monoclinic Ba2(C2HO4)2(C2O4)·2H2O in P21/c, #14 was studied in r²SCAN+rVV10, where its mean atomic volume equals 11.8 Å3/atom.
Within r²SCAN+rVV10, orthorhombic KGdZnTe3 in Cmcm, #63 is found to have a mean atomic volume of 32.8 Å3/atom.
Within DFT (r2SCAN), tetragonal Sr2ScRh4Sn3 in P-4m2, #115 is found to have a mean atomic volume of 22.1 Å3/atom.
Within DFT (r2SCAN), tetragonal TiMnPt2 in P4/mmm, #123 is found to have a mean atomic volume of 14.8 Å3/atom.
Within r²SCAN+U+rVV10, rhombohedral Mn3GeBr8 in R-3m, #166 is found to have a mean atomic volume of 27.6 Å3/atom.
triclinic C16H11Cl4CsO6 in P-1, #2 was studied in r²SCAN+rVV10, where its mean atomic volume equals 12.7 Å3/atom. As measured, it has a volume of 13.37 Å³/atom (200 K, diffraction).
Within r²SCAN+U, triclinic Mn7F18 in P-1, #2 is found to have a mean atomic volume of 15.1 Å3/atom.
Within DFT (r2SCAN), eta-carbide-type W3Fe3N is found to have a mean atomic volume of 12.3 Å3/atom.
Within DFT (r2SCAN), orthorhombic Mg6Ga5Al in Immm, #71 is found to have a mean atomic volume of 18.5 Å3/atom.
monoclinic K3Ta2AsS11 in Cc, #9 was studied in DFT (r2SCAN), where its mean atomic volume equals 25.5 Å3/atom. Experiment gives it a volume of 24.22 Å³/atom (100 K, diffraction).
Within DFT (r2SCAN), CeMgPt in P-62m is found to have a mean atomic volume of 22.7 Å3/atom. In the lab, it shows a volume of 22.70 Å³/atom (diffraction).
Within r²SCAN+U, rhombohedral KCoF6 in R-3m, #166 is found to have a mean atomic volume of 13.7 Å3/atom.
rhombohedral ScHfZr2 in R3m, #160 was studied in DFT (r2SCAN), where its mean atomic volume equals 23.5 Å3/atom.
tetragonal Sr4YSe5 in I4/m, #87 was studied in r²SCAN+rVV10, where its mean atomic volume equals 28.6 Å3/atom.
monoclinic FeCo2Ni3 in P21/m, #11 was studied in DFT (r2SCAN), where its mean atomic volume equals 10.8 Å3/atom.
trigonal Y9Al3N2 in P-3m1, #164 was studied in DFT (r2SCAN), where its mean atomic volume equals 23.6 Å3/atom.
Within DFT (r2SCAN), Au3GaSb in P21/m is found to have a mean atomic volume of 23.2 Å3/atom.
Within r²SCAN+rVV10, tetragonal La2CoZnTe in P4/mmm, #123 is found to have a mean atomic volume of 25.0 Å3/atom.
CuAg8Ga2 in C2/m was studied in DFT (r2SCAN), where its mean atomic volume equals 16.5 Å3/atom.
Within DFT (r2SCAN), trigonal Ba3HoPu2O9 in P-3m1, #164 is found to have a mean atomic volume of 16.5 Å3/atom.
monoclinic Hf3AuGa3 in C2/m, #12 was studied in DFT (r2SCAN), where its mean atomic volume equals 18.3 Å3/atom.
tetragonal TaPdGa in I4mm, #107 was studied in DFT (r2SCAN), where its mean atomic volume equals 15.4 Å3/atom.
tetragonal PtAuIn4 in P4/mmm, #123 was studied in DFT (r2SCAN), where its mean atomic volume equals 22.7 Å3/atom.
Within DFT (r2SCAN), orthorhombic Sc2Au8Ga in Immm, #71 is found to have a mean atomic volume of 18.1 Å3/atom.